DFT results

monoclinic Al5NAs3Sb (Cm, No. 8) by PBEsol → cell volume per atom 21 Å³/atom
tetragonal NiCu2Pt (P4/mmm, No. 123) by PET-OMAD-S (machine-learned potential) → cell volume per atom 12 Å³/atom
cubic Ba2TiSnSe6 (Fm-3m, No. 225) by HSE06 → cell volume per atom 28 Å³/atom
orthorhombic NbSi2 (Cmcm, No. 63), under biaxial strain of +1.2% in the (001) plane by r2SCAN → cell volume per atom 15 Å³/atom [experimental value: unstrained NbSi2 (P6222): volume = 14.60 Å³/atom (diffraction)]
CuHg2GaSe4 (I-4) by SevenNet-l3i5 (machine-learned potential) → cell volume per atom 26 Å³/atom
tetragonal SiGe (P-4m2, No. 115) by PET-OMAD-S (machine-learned potential) → cell volume per atom 21 Å³/atom
monoclinic BaLaPd2P2 (C2/m, No. 12) by HSE06 → cell volume per atom 23 Å³/atom
Sr3SSe2 (Immm) by PBEsol → cell volume per atom 29 Å³/atom
monoclinic BeCdZn2Te4 (Cm, No. 8) by PBEsol → cell volume per atom 28 Å³/atom
SrCa2O3 (P-3m1) by rigid-ion Morse (force field) → cell volume per atom 15 Å³/atom
tetragonal Sc2ZrZn (P4/mmm, No. 123) by PET-OMat-S (machine-learned potential) → cell volume per atom 21 Å³/atom
monoclinic CuNbO3 (C2/m, No. 12), under biaxial strain of +2% in the (001) plane by r2SCANh → cell volume per atom 14 Å³/atom [experimental value: unstrained CuNbO3 (C2/m): volume = 13.54 Å³/atom (diffraction)]
tetragonal BaMgSb (I4/mmm, No. 139) by PBEsol → cell volume per atom 32 Å³/atom
tetragonal Pb2SeTe (P4/nmm, No. 129), under biaxial strain of +2.4% in the (001) plane by r2SCAN → cell volume per atom 34 Å³/atom
monoclinic Li2SrSnTeSe3 (Cm, No. 8) by PBEsol → cell volume per atom 26 Å³/atom
tetragonal Y6Co4NiPd (I4/mmm, No. 139), under uniaxial strain of -2.4% in the [100] direction by r2SCAN → cell volume per atom 20 Å³/atom
cubic HfCu4Zn (F-43m, No. 216) by PBEsol → cell volume per atom 13 Å³/atom
rhombohedral SrAg2Se2 (R-3m, No. 166) by BLYP → cell volume per atom 26 Å³/atom
tetragonal YIrGa5 (P4/mmm, No. 123) by r2SCAN → cell volume per atom 18 Å³/atom
orthorhombic Sn5Ge4Si (Imm2, No. 44) by r2SCAN+SOC → cell volume per atom 28 Å³/atom
orthorhombic La2CuSi (Pmm2, No. 25) by r2SCAN → cell volume per atom 24 Å³/atom
tetragonal NaSr2NSe (P4/mmm, No. 123) by vdW-DF3-opt1 → cell volume per atom 23 Å³/atom
cubic Sc6Sn2O (Fm-3m, No. 225) by PBEsol → cell volume per atom 19 Å³/atom
trigonal V6CN2 (P312, No. 149) by PET-OMAD-S (machine-learned potential) → cell volume per atom 10 Å³/atom
tetragonal Sc2Zr2Ag (I4/mmm, No. 139) by PBEsol → cell volume per atom 21 Å³/atom
cubic Ni3SnN (Pm-3m, No. 221), under biaxial strain of -3% in the (111) plane by MACE-MPA-0 (machine-learned potential) → cell volume per atom 12 Å³/atom
δ-AuSn (P63/mmc), +1% uniaxial strain along [0001] by MS2 → cell volume per atom 22 Å³/atom [experimental value: unstrained AuSn (P63/mmc): volume = 22.35 Å³/atom (diffraction)]
FrK4Br5 (Immm), +1.2% uniaxial strain along [010] by r2SCAN → cell volume per atom 40 Å³/atom
tetragonal ScSbSe (P4/nmm, No. 129), under uniaxial strain of +1.5% in the [001] direction by PBEsol → cell volume per atom 23 Å³/atom
TaW2MoP4 (P-6m2) by r2SCAN+SOC → cell volume per atom 15 Å³/atom
monoclinic Au2HgSiS2Se2 (C2, No. 5) by PBEsol → cell volume per atom 24 Å³/atom
tetragonal CsRb2ReO4 (I-4, No. 82) by r2SCAN+rVV10 → cell volume per atom 21 Å³/atom